We ran PBE on HfCoNiSi2 in I-4m2, tetragonal and found that its magnetic moment is 0.18 Bohr magnetons per atom.
We ran r²SCAN on KAgV2O6 in C2/c and found that its magnetic moment is 0.00 Bohr magnetons per atom.
We ran PBE on Ta2VO6 in P42/mnm and found that its magnetic moment is 0.33 Bohr magnetons per atom.
We ran PBEsol on RhPd2Ni in Pmm2, orthorhombic (on the lattice of CoPd2Ni) and found that its magnetic moment is 0.26 Bohr magnetons per atom.
We ran optB88-vdW on LiMnNbO4 in Imma (remark: not the ground state) and found that its magnetic moment is 0.53 Bohr magnetons per atom.
We ran r²SCAN on VReO4 in Cmcm and found that its magnetic moment is 0.01 Bohr magnetons per atom.
We ran PBEsol on FeNi in P3m1, trigonal and found that its magnetic moment is 1.62 Bohr magnetons per atom. Measurements on FeNi (alloy, Fm-3m) find a saturation moment per atom of 1.64 μB (magnetic induction).
We ran PBE+U on Ba2Ca2GdGe9 in R3m and found that its magnetic moment is 0.52 Bohr magnetons per atom.
We ran AM05 on Fe2CoPd in P4/mmm, tetragonal and found that its magnetic moment is 1.92 Bohr magnetons per atom.
When Sr2TiRuO6 in P4/mmm, tetragonal (+3% shear strain between [100] and [001]) is calculated with LDA, the magnetic moment is 0.00 Bohr magnetons per atom.
We ran PBEsol on CsMn2P2 in I4/mmm, tetragonal (-2.25% biaxial strain in the (110) plane) and found that its magnetic moment is 0.72 Bohr magnetons per atom.
We ran PW91 on PdCo3 in P4/mmm and found that its magnetic moment is 1.34 Bohr magnetons per atom.
When Y2Mn2In in P4/mbm, tetragonal is calculated with PBE, the magnetic moment is 1.03 Bohr magnetons per atom.
When an atomically thin sheet of TiVO4 (+1.6% biaxial strain in its plane) is calculated with PBEsol, the magnetic moment is 0.17 Bohr magnetons per atom.
We ran PBE on ordered MnSe0.5Te0.5 in C222, orthorhombic and found that its magnetic moment is 0.00 Bohr magnetons per atom.
When MgNi2In in Fm-3m, cubic (on the lattice of MgAg2In) is calculated with WC, the magnetic moment is 0.00 Bohr magnetons per atom.
We ran r²SCAN on Mn2CoPd in P4/mmm, tetragonal and found that its magnetic moment is 2.32 Bohr magnetons per atom.
We ran PBE+U on SrGd2Nb2O9 in Cmc21, orthorhombic and found that its magnetic moment is 0.00 Bohr magnetons per atom.
We ran PBEsol on Fe5Pt3Ni2 in P4/mmm, tetragonal (-4.5% biaxial strain in the (100) plane) and found that its magnetic moment is 1.57 Bohr magnetons per atom.
We ran LDA on RuIrCo2 in C2/m, monoclinic (+1.6% uniaxial strain along [010]) and found that its magnetic moment is 0.65 Bohr magnetons per atom.
We ran PBE on Sr2MnFeO6 in Fm-3m, cubic (at 5 GPa) and found that its magnetic moment is 0.69 Bohr magnetons per atom.
When FeNiN in P4/mmm, tetragonal (+1.5% biaxial strain in the (001) plane, other dimensions held) is calculated with PBEsol, the magnetic moment is 0.78 Bohr magnetons per atom.
When SrTi2ZrO6 in R32 is calculated with HSE06, the magnetic moment is 0.20 Bohr magnetons per atom.
When Zr2VSnSe8 in P-3m1 is calculated with r²SCAN, the magnetic moment is 0.09 Bohr magnetons per atom.
We ran PBE on NiPtCo in P3m1, trigonal (remark: not the ground state; doubtful) and found that its magnetic moment is 0.00 Bohr magnetons per atom.
We ran revTPSS on TaV2MoSe6 in R3, rhombohedral (+1.5% biaxial strain in the (0001) plane) (remark: doubtful) and found that its magnetic moment is 0.30 Bohr magnetons per atom.
We ran optB88-vdW on FePt3B4 in Pm and found that its magnetic moment is 0.09 Bohr magnetons per atom.
When TaFe2 in P63/mmc is calculated with PBE, the magnetic moment is 0.73 Bohr magnetons per atom.
When PtFe in Pm-3m, cubic (at 7.5 GPa) is calculated with SCAN, the magnetic moment is 1.76 Bohr magnetons per atom. Experimentally, PtFe (P4/mmm) at ambient pressure has a net moment of 1.7 μB/atom.
We ran PBE on SrCaVO4 in I4mm, tetragonal (+6.75% shear strain between [001] and [110]) and found that its magnetic moment is 0.12 Bohr magnetons per atom.
When ordered Ta0.25Nb0.75Co2 in P3m1, trigonal (spins ferromagnetic) is calculated with PBEsol (remark: doubtful), the magnetic moment is 0.19 Bohr magnetons per atom.
When YBiMn2O7 in Imma, orthorhombic is calculated with PBE+U, the magnetic moment is 0.55 Bohr magnetons per atom.